{"formula": "C2H4N2O2", "sg": "#14", "xc": "MACE-MPA-0+D3(BJ) (machine-learned potential)", "atomic volume [Å³/atom]": 9.8, "experiment": "volume = 9.30 Å³/atom (diffraction)"}
{"formula": "hcp cobalt", "sg": "#194", "case": "-2.4% uniaxial deformation along [1-100]", "xc": "DFT-PBEsol", "atomic volume [Å³/atom]": 10.2, "experiment": "unstrained Co (P63/mmc): volume = 11.07 Å³/atom (diffraction)"}
{"formula": "CrCu3", "sg": "Pm-3m", "xc": "BEEF-vdW", "remark": "not the ground state", "atomic volume [Å³/atom]": 13.4}
{"formula": "AgNi2VS4", "sg": "P-42m", "xc": "MACE-MPA-0 (machine-learned potential)", "atomic volume [Å³/atom]": 21.0}
{"formula": "WSeTe", "sg": "P1", "xc": "rev-vdW-DF2", "atomic volume [Å³/atom]": 24.0}
{"formula": "Bi2TeO6", "sg": "Cmce", "xc": "MACE-MPA-0 (machine-learned potential)", "atomic volume [Å³/atom]": 14.2}
{"formula": "Ag3AlS4", "sg": "Pc", "xc": "DFT-r2SCAN", "atomic volume [Å³/atom]": 22.0}
{"formula": "In2Sb2Se3Te3", "sg": "#44", "xc": "PET-MAD-S 1.6 (machine-learned potential)", "atomic volume [Å³/atom]": 28.5}
{"formula": "C4H9AsO4S", "sg": "#7", "xc": "SevenNet-l3i5+D3(BJ) (machine-learned potential)", "remark": "doubtful: it relaxed to a cell whose proportions differ from the given one's by over 8%", "atomic volume [Å³/atom]": 10.9}
{"formula": "Fe2Sb3", "sg": "R-3c", "case": "-0.75% biaxial strain in the (0001) plane", "xc": "DFT-HSE06", "remark": "doubtful", "atomic volume [Å³/atom]": 22.0}
{"formula": "chlorogermane", "sg": "#36", "case": "under biaxial strain of -1% in the (001) plane", "xc": "HSE06+D3", "atomic volume [Å³/atom]": 16.8}
{"formula": "RhCu7", "sg": "#225", "case": "under biaxial strain of +1% in the (001) plane", "xc": "GFN1-xTB (tight binding)", "atomic volume [Å³/atom]": 13.8}
{"formula": "carbon dioxide", "sg": "#60", "xc": "r²SCAN+D3(BJ)", "atomic volume [Å³/atom]": 13.8, "experiment": "CO2 (Pa-3): volume = 14.82 Å³/atom (150 K, diffraction)"}
{"formula": "BaZnSb2", "sg": "#129", "case": "under biaxial strain of +2.4% in the (001) plane", "xc": "DFT-PBEsol", "atomic volume [Å³/atom]": 29.6}
{"formula": "Fe3Co3Pt2Ni2", "sg": "#99", "xc": "EAM (force field)", "remark": "doubtful: it relaxed to a cell whose proportions differ from the given one's by over 8%", "atomic volume [Å³/atom]": 11.6}
{"formula": "Cd6InSb", "sg": "#139", "xc": "DFT-r2SCAN", "atomic volume [Å³/atom]": 24.1}
{"formula": "Ti4Mn", "sg": "#87", "xc": "r²SCAN+rVV10", "atomic volume [Å³/atom]": 15.5}
{"formula": "magnesium cyanamide", "sg": "#166", "xc": "vdW-DF-cx", "atomic volume [Å³/atom]": 11.1}
{"formula": "ZrFe2Sn", "sg": "#225", "xc": "WC", "atomic volume [Å³/atom]": 14.6}
{"formula": "B2 MnPd", "sg": "Pm-3m", "case": "-3% biaxial strain in the (111) plane", "xc": "MS1", "remark": "not the ground state", "atomic volume [Å³/atom]": 14.3, "experiment": "unstrained MnPd (Pm-3m): volume = 15.63 Å³/atom (diffraction)"}
{"formula": "NbTe3", "sg": "Cmcm", "xc": "BEEF-vdW", "atomic volume [Å³/atom]": 27.9}
{"formula": "Mn4CuGaC2", "sg": "#187", "xc": "MACE-MPA-0 (machine-learned potential)", "atomic volume [Å³/atom]": 10.9}
{"formula": "Pt2AgCu3", "sg": "#123", "xc": "r²SCAN+rVV10", "atomic volume [Å³/atom]": 13.5}
{"formula": "CsRb2IrO4", "sg": "#119", "xc": "vdW-DF2", "atomic volume [Å³/atom]": 22.3}
{"formula": "barium stannate", "sg": "#166", "xc": "DFT (LDA)", "atomic volume [Å³/atom]": 14.9, "experiment": "BaSnO3 (Pm-3m): volume = 13.87 Å³/atom (diffraction)"}
{"formula": "strontium aluminum tantalate", "sg": "#123", "case": "P4/mmm chemical order, 67% hetero-pairs", "xc": "DFT-r2SCAN", "atomic volume [Å³/atom]": 12.0}
{"formula": "Ag4Al", "sg": "R-3m", "xc": "MACE-MPA-0 (machine-learned potential)", "atomic volume [Å³/atom]": 17.5}
{"formula": "LaTaN2O", "sg": "#69", "case": "under biaxial strain of +1.5% in the (001) plane", "xc": "PET-MAD-S 1.6+D3(BJ) (machine-learned potential)", "atomic volume [Å³/atom]": 13.3}
{"formula": "HfAlPd6", "sg": "#123", "xc": "PET-OMat-S (machine-learned potential)", "atomic volume [Å³/atom]": 15.5}
{"formula": "Cd2Hg3S5", "sg": "R3m", "xc": "Stillinger-Weber (force field)", "atomic volume [Å³/atom]": 25.0}
{"formula": "Ti4TaC5", "sg": "#87", "case": "at 5 GPa", "xc": "DFT-PBEsol", "atomic volume [Å³/atom]": 10.0}
{"formula": "CaPdO3", "sg": "#194", "case": "at 12 GPa", "xc": "DFT-r2SCAN", "atomic volume [Å³/atom]": 11.5}